Computed values

compound & symmetry & system & functional & result & measured \\
\hline
B2 In1 N2 Sb1 & Cm, monoclinic & - & PBEsol & cell length a 9.699 Å; lattice constant b 2.630 Å; lattice parameter c 7.768 Å; ρ$_{calc}$ 4.982 g cm⁻³; mean NN distance 1.723 Å; conventional unit cell angle β 105.7 ° & - \\
Si4 Ti1 Zr1 & F222, orthorhombic & -1.2% uniaxial deformation along [100] & PBE & cell length a 4.911 Å; lattice constant b 8.527 Å; lattice parameter c 8.810 Å; ρ$_{calc}$ 4.526 g cm⁻³; mean NN distance 2.604 Å; shortest Ti nearest-neighbour distance 2.634 Å & - \\
Ba2SrSn3O9 & P4/mmm & - & PBEsol & cell length a 4.105 Å; lattice parameter c 12.31 Å; ρ$_{calc}$ 6.904 g cm⁻³; mean NN distance 2.216 Å; shortest Ba nearest-neighbour distance 2.902 Å; longest Ba–X distance (X = first-shell neighbor) 2.929 Å & - \\
Ag1 Al3 Co2 & Cm, monoclinic & at 1.5 GPa & PBE & cell length a 9.174 Å; lattice constant b 2.820 Å; lattice parameter c 6.537 Å; ρ$_{calc}$ 6.302 g cm⁻³; mean NN distance 2.456 Å; shortest Ag nearest-neighbour distance 2.518 Å & - \\
Cd1 Mg1 S1 Se1 & P3m1, trigonal & +3.6% uniaxial deformation along [11$\bar{2}$0] & PBEsol & cell length a 4.156 Å; lattice parameter c 6.672 Å; ρ$_{calc}$ 4.019 g cm⁻³; mean NN distance 2.498 Å; shortest S nearest-neighbour distance 2.448 Å; longest S–X distance (X = first-shell neighbor) 2.558 Å & - \\
Mo5 Si3 & P6$_{3}$/mcm, hexagonal & - & r2SCAN & cell length a 7.271 Å; lattice parameter c 5.043 Å; ρ$_{calc}$ 8.113 g cm⁻³; mean NN distance 2.508 Å; shortest Mo nearest-neighbour distance 2.503 Å; longest Mo–X distance (X = first-shell neighbor) 3.090 Å & a = 7.28, c = 5.002 Å (D8_8), density 8.17 g/cm³ (hexagonal, stabilized by carbon) \\
S3 Se3 Ti2 Zr1 & P3m1, trigonal & +1.5% uniaxial deformation along [1$\bar{1}$00] & rev-vdW-DF2 & cell length a 3.569 Å; lattice parameter c 17.57 Å; ρ$_{calc}$ 4.495 g cm⁻³; mean NN distance 2.532 Å; shortest Zr nearest-neighbour distance 2.658 Å; longest Zr–X distance (X = first-shell neighbor) 2.667 Å & - \\
Al5 As4 Ga1 Sb2 & P1, triclinic & - & PBE & cell length a 7.221 Å; lattice constant b 7.224 Å; lattice parameter c 7.224 Å; ρ$_{calc}$ 4.034 g cm⁻³; mean NN distance 2.516 Å; shortest As nearest-neighbour distance 2.485 Å & - \\
Ge3 S2 Sn1 Te2 & P4/mmm, tetragonal & at 0.5 GPa & r2SCAN & cell length a 4.136 Å; lattice parameter c 11.57 Å; ρ$_{calc}$ 5.501 g cm⁻³; mean NN distance 2.850 Å; shortest Te nearest-neighbour distance 2.842 Å; longest Te–X distance (X = first-shell neighbor) 2.945 Å & - \\
Al3 Ga4 P7 & R3m, rhombohedral & ordered R3m structure with 29% unlike-atom pairs & PBE & cell length a 3.893 Å; lattice parameter c 66.73 Å; ρ$_{calc}$ 3.280 g cm⁻³; mean NN distance 2.382 Å & - \\
LaCuS2 & P21/c & at 16 GPa & PBEsol & cell length a 5.881 Å; lattice constant b 7.053 Å; lattice parameter c 6.583 Å; ρ$_{calc}$ 6.540 g cm⁻³; mean NN distance 2.350 Å; shortest S nearest-neighbour distance 2.200 Å & LaCuS2 (monoclinic, P21/c) at ambient pressure: density 5.29 g/cm³ (single crystal, directly measured density); LaCuS2 (P21/c): a = 6.619, b = 7.31, c = 6.926 Å (diffraction, on the paper's own axes) \\
O3 Ru1 Sr1 & Imma, orthorhombic & - & PBEsol & cell length a 5.483 Å; lattice constant b 7.775 Å; lattice parameter c 5.585 Å; ρ$_{calc}$ 6.603 g cm⁻³; mean NN distance 2.072 Å & O3 Ru1 Sr1 (orthorhombic, Pnma): density 6.484 g/cm³ \\
Bi2 Nb3 Sc3 & Amm2, orthorhombic & at 2 GPa & PBE & cell length a 5.014 Å; lattice constant b 6.133 Å; lattice parameter c 10.84 Å; ρ$_{calc}$ 8.283 g cm⁻³; mean NN distance 2.931 Å; mean first-shell distance ⟨R⟩ for the Nb site 3.014 Å & - \\
Hf1 O4 Ti1 & Pc, monoclinic & +1.2% uniaxial deformation along [010] & PBE & cell length a 4.962 Å; lattice constant b 5.044 Å; lattice parameter c 5.344 Å; ρ$_{calc}$ 7.263 g cm⁻³; mean NN distance 1.926 Å; shortest O nearest-neighbour distance 1.846 Å & unstrained Hf1 O4 Ti1 (Pbcn): density 7.21 g/cm³ \\
Ga12 Nd2 Ni1 & P4/nbm, tetragonal & - & PBE & cell length a 6.071 Å; lattice parameter c 15.53 Å & - \\
Ge2 Ta1 & P6$_{2}$22, hexagonal & +1.5% uniaxial deformation along [0001] & PBEsol & cell length a 4.930 Å; lattice parameter c 6.840 Å; ρ$_{calc}$ 11.29 g cm⁻³; mean NN distance 2.682 Å; shortest Ta nearest-neighbour distance 2.693 Å; longest Ta–X distance (X = first-shell neighbor) 2.867 Å & unstrained Ge2 Ta1 (CrSi2 type, P6222): density 11.392 g/cm³ (X-ray density); unstrained Ge2 Ta1 (hexagonal, P6222): a = 4.95, c = 6.74 Å \\
Ba2 O6 Ti1 Zr1 & Amm2, orthorhombic & -1% uniaxial deformation along [100] & PBE & cell length a 8.086 Å; lattice constant b 5.952 Å; lattice parameter c 6.000 Å; ρ$_{calc}$ 5.862 g cm⁻³; mean NN distance 2.139 Å; shortest Ti nearest-neighbour distance 1.840 Å & - \\
Ag2InGaTe4 & Ama2 & - & PBE & cell length a 9.145 Å; lattice constant b 9.117 Å; lattice parameter c 12.91 Å; ρ$_{calc}$ 5.617 g cm⁻³; mean NN distance 2.728 Å; shortest Te nearest-neighbour distance 2.689 Å & - \\
Sr4Co9In13 & P-6m2 & - & PBE & cell length a 12.04 Å; lattice parameter c 4.416 Å & - \\
PdNi2In3 & R3m & at 4 GPa & PBE & cell length a 4.210 Å; lattice parameter c 21.43 Å; ρ$_{calc}$ 8.605 g cm⁻³; mean NN distance 2.569 Å; average Ni-site bond length (8 nearest neighbors) 2.614 Å & - \\
Al1 Ga1 N3 Sc1 & I4mm, tetragonal & biaxially strained by -1% in the (001) plane & PBEsol & cell length a 3.018 Å; lattice parameter c 12.73 Å; ρ$_{calc}$ 5.263 g cm⁻³; mean NN distance 2.038 Å; shortest Sc nearest-neighbour distance 2.136 Å; longest Sc–X distance (X = first-shell neighbor) 2.208 Å & - \\
AlB2-type TaB$_{2}$ & - & - & PBEsol & cell length a 3.088 Å; lattice parameter c 3.288 Å; ρ$_{calc}$ 12.39 g cm⁻³; mean NN distance 1.997 Å & a = 3.078 Å (hexagonal), density 12.38 g/cm³ \\
Cu2 H2 O1 S1 & Pm, monoclinic & -2.4% uniaxial deformation along [010] & PBE & cell length a 4.298 Å; lattice constant b 3.670 Å; ρ$_{calc}$ 4.141 g cm⁻³; mean NN distance 1.482 Å; shortest Cu nearest-neighbour distance 1.995 Å; longest Cu–X distance (X = first-shell neighbor) 2.595 Å & - \\
Nb1 O6 Sc1 Sr2 & Amm2, orthorhombic & - & PBEsol & cell length a 8.059 Å; lattice constant b 5.714 Å; lattice parameter c 5.743 Å; ρ$_{calc}$ 5.138 g cm⁻³; mean NN distance 2.090 Å & - \\
Li1 Mg14 Sn1 & Amm2, orthorhombic & - & PBEsol & cell length a 10.19 Å; lattice constant b 6.338 Å; lattice parameter c 10.99 Å; ρ$_{calc}$ 2.180 g cm⁻³; mean NN distance 3.122 Å & - \\
Au1 Mg2 Ni1 Pr1 & P4/nmm, tetragonal & - & PBE & cell length a 4.246 Å; lattice parameter c 11.80 Å & - \\
Ge15 Si1 & P3m1, trigonal & biaxially strained by -1% in the (0001) plane & PBEsol & cell length a 3.964 Å; lattice parameter c 26.32 Å; ρ$_{calc}$ 5.182 g cm⁻³; mean NN distance 2.435 Å; shortest Si nearest-neighbour distance 2.419 Å; longest Si–X distance (X = first-shell neighbor) 2.422 Å & - \\
WMoN2 & P3m1 & +0.75% biaxial strain in the (0001) plane & PBE & cell length a 5.781 Å; lattice parameter c 5.701 Å; ρ$_{calc}$ 12.39 g cm⁻³; mean NN distance 2.167 Å; shortest N nearest-neighbour distance 2.146 Å; longest N–X distance (X = first-shell neighbor) 2.245 Å & - \\
C1 Si6 Sn1 & P$\bar{4}$2m, tetragonal & +1.5% uniaxial deformation along [001] & PBE & cell length a 5.357 Å; lattice parameter c 5.335 Å; ρ$_{calc}$ 3.245 g cm⁻³; mean NN distance 2.181 Å; shortest C nearest-neighbour distance 2.034 Å; longest C–X distance (X = first-shell neighbor) 2.034 Å & - \\
α-AgF$_{2}$ & Pbca, orthorhombic & - & r2SCAN+D3(BJ) & cell length a 5.206 Å; lattice constant b 5.645 Å; ρ$_{calc}$ 5.926 g cm⁻³; mean NN distance 2.085 Å; shortest Ag nearest-neighbour distance 2.085 Å; longest Ag–X distance (X = first-shell neighbor) 2.092 Å & a = 5.073, b = 5.529, c = 5.813 Å (diffraction, on the paper's own axes), density 5.942 g/cm³ (orthorhombic) \\
B2 Co1 Fe1 & I$\bar{4}$m2, tetragonal & - & PBEsol & cell length a 2.909 Å; lattice parameter c 14.57 Å; ρ$_{calc}$ 7.346 g cm⁻³; mean NN distance 1.942 Å & - \\
Hf1 O1 S1 & P2$_{1}$3, cubic & - & PBEsol & cell length a 5.653 Å; ρ$_{calc}$ 8.330 g cm⁻³; mean NN distance 2.236 Å & a = 5.682 Å (single crystal, X-ray diffraction) \\